Computed values

| compound | symmetry | functional | remark | result | measured |
|---|---|---|---|---|---|
| monoclinic HgO4W | C2/c, no. 15 | r²SCAN+D3(BJ) | - | volume 13.5 Å³ per atom | volume = 13.47 Å³/atom (295 K, diffraction) |
| tetragonal SiTaTi | P4/nmm, no. 129 | DFT-HSE06 | doubtful: the cell is unstable against strain in DFT | elastic tensor component C11 190.6 GPa; elastic tensor component C12 215.5 GPa; elastic tensor component C13 86.38 GPa; elastic tensor component C33 373.6 GPa; elastic tensor component C44 78.83 GPa | - |